First-principles data

## (001)-oriented α-trimanganese tetraoxide surface
DFT-r2SCAN results
ionization energy: 4.76 eV

## LaNi₄As₃O₁₂ (#1)
r2SCAN+U+rVV10 results
largest atomic magnetic moment: 1.66 μ_B
saturation magnetisation μ_0M_s: 0.00 T
energy of the lowest non-ferromagnetic order relative to the ferromagnetic state: -22 meV per magnetic atom

## Hf2CN (R-3m), (10-14) surface, slab: large
RPBE results
RPBE ΔE_ads(*O): 0.172 eV

## TiSiO₄ (titanium orthosilicate) (#216)
the RPA on two polymorphs (on r2SCAN's orbitals) results
energy above the other polymorph in the random phase approximation: 0.0 meV/atom

## Sr2PbO4 (Pbam)
a calculation of effective masses (r2SCAN on HSE06's structure, without spin-orbit coupling) results
magnitude of the exchange splitting of the conduction band edge: 0.00 eV
splitting between the lowest and next conduction bands at the conduction band minimum: 1.23 eV
smallest separation ΔE_min to the next band for near-edge hole states: 0.00 eV
lowest hole effective mass in any crystal direction: 2.49 mₑ
hole effective mass in the heaviest direction: 6.90 mₑ
absolute VBM offset between spin channels: 0.00 eV

## (0001)-oriented InGeTe₃ surface (#148)
r2SCAN+rVV10 results
ionisation potential from a semi-local functional: 5.25 eV
semi-local DFT electron affinity (EA): 4.61 eV

## Ba2W2N5 (C2/m), neutral N vacancy
DFT-r2SCAN results
net magnetic moment of the vacancy supercell relative to the pristine supercell: 0.00 μ_B

## CdSr₃O₄ (#221)
DFT-r2SCAN results
D_calc: 5.65 g/cm3
formation energy with respect to competing phases: 39 meV/atom
cohesive energy: 4.73 eV atom⁻¹

## B1 strontium oxide
DFT-r2SCAN results
formation energy per atom: -2.98 eV atom⁻¹
measured: formation enthalpy = -592 kJ/mol (298 K, Kubaschewski thermochemical tables)

## Ag₂SiTe₃ (#44)
r2SCAN+rVV10 results
D_calc: 5.79 g/cm3
formation energy with respect to competing phases: 40 meV/atom
cohesive energy: 3.16 eV atom⁻¹
density of states at the Fermi level: 0.12 per eV per atom

## Y2Rh8Ge12N (Cmm2), no spin
DFT-r2SCAN results
formation energy per atom: -0.50 eV atom⁻¹

## ternesite (calcium sulfosilicate)
DFT-r2SCAN results
modulus of rigidity: 41 GPa
Young's modulus: 104 GPa

## Sn₂Ga₂Ca₃ (#71), O interstitial (Oᵢ)
DFT-r2SCAN results
interstitial oxygen binding energy: 3.89 eV
ΔV_rel(O_i): 7.9 Å^3
change in total cell magnetisation on addition of one oxygen atom: 0.00 μ_B

## HfTiRu2 (P4/mmm), (110) surface
DFT-r2SCAN results
vacuum work function: 4.39 eV

## Na2TlGdCl6 (P21)
DFT-HSE06 results
computed min. direct gap: 5.47 eV

## thortveitite-type cadmium pyroarsenate (#12)
DFT-r2SCAN results
atomic volume: 13.8 Å^3/atom
measured: volume = 13.55 Å³/atom (293 K, diffraction)

## HgRu₄₇Co₁₆ (#8)
DFT-r2SCAN results
net magnetization: 0.00 μB per atom

## TiCoAs₂O₆ (#15)
r2SCAN+U results
modulus of rigidity: 35 GPa
Young's modulus: 88 GPa

## InZn₃Y₄ (#166)
DFT-r2SCAN results
modulus of rigidity: 37 GPa
Young's modulus: 94 GPa

## AlSc₃O₆ (#206)
r2SCAN+rVV10 results
atomic volume: 11.0 Å^3/atom

## Ba16YAg8Sc7O32 (I4/mmm)
DFT-r2SCAN results
atomic volume: 18.1 Å^3/atom

## (100)-oriented Ga₇Sr₈ surface (#198)
DFT-r2SCAN results
specific surface energy: 0.61 J/m^2

## BiBO₃ (bismuth orthoborate) (#14)
DFT-HSE06 results
computed min. direct gap: 4.43 eV

## half-Heusler LuPtSb (F-43m)
DFT-r2SCAN results
D_calc: 11.93 g/cm3
formation energy with respect to competing phases: -215 meV/atom
cohesive energy: 5.50 eV atom⁻¹